Computed values

When monoclinic C26H16Te2 in P2/c, No. 13 is calculated with rVV10, the electron band mass is 5.18 m₀.

When monoclinic C4H3N3 in Pc, No. 7 (+4.5% uniaxial strain along [001], other dimensions held) is calculated with HSE06+D3 (remark: doubtful), the electron band mass is 3.45 m₀.

When monoclinic N4Nb3Ta in P2_1/m, No. 11 (at 12 GPa) is calculated with r2SCAN (remark: doubtful: the cell's symmetry or starting geometry may have kept it from a lower structure), the longest N bond length in the first coordination shell is 2.297 Å and the ΔV/V0 is -3.905 %.

We ran MACE-MPA-0 (machine-learned potential) on Ti4AlN3 in P63/mmc (+1% biaxial strain in the (10-10) plane) and found that its volume per atom is 11 Å³ per atom. When unstrained Ti4AlN3 (P63/mmc) is measured, the volume is 11.33 Å³/atom (diffraction).

When orthorhombic CuPtRuTi in Pmmm, No. 47 (at 6 GPa) is calculated with HSE06, the average DOS within approximately ±0.2 eV of the Fermi level is 0.536 states/eV per atom and the average band velocity magnitude at EF is 3.993 10⁵ m/s.

When monoclinic C3Ge4Si5 in Cm, No. 8 (at 4 GPa) is calculated with GFN1-xTB (tight binding), the average DOS within approximately ±0.4 eV of the Fermi level is 0.425 states/eV per atom.

When SrPtGa6 in P4/mmm is calculated with PBEsol, the c33 is 127.8 GPa, the c44 is 34.59 GPa, the ν (Hill average) is 0.313, the vL (polycrystal) is 3.997 km/s, the polycrystalline shear wave velocity is 2.087 km/s and the elastic-constant Debye temperature TD is 259.8 K.

We ran MS1 on Ga2Al4N5P in P3m1 and found that its volume per atom is 12 Å³ per atom.

When orthorhombic AgCa2S4Sb in Imma, No. 74 (Imma order with 62% unlike pairs) is calculated with PBEsol, the volume per atom is 21 Å³ per atom.

When PbNb2S6 in P-31m is calculated with r²SCAN-L (remark: doubtful: the gap is so narrow that the bands may be crossed or inverted), the calculated E_gap is 0.1 eV.

We ran r²SCAN+D3(BJ) on monoclinic SeTeZr in P2_1/m, No. 11 and found that its unit-cell parameter a is 6.586 Å, its b is 3.889 Å, its lattice parameter c is 6.737 Å, its density is 5.735 g/cm3 and its ⟨dNN⟩ is 2.752 Å.

When orthorhombic CO3Pb in Pmmn, No. 59 is calculated with r²SCAN+rVV10 (remark: doubtful: two programs disagree under rev-vdW-DF2), the electron band mass is 1.54 m₀.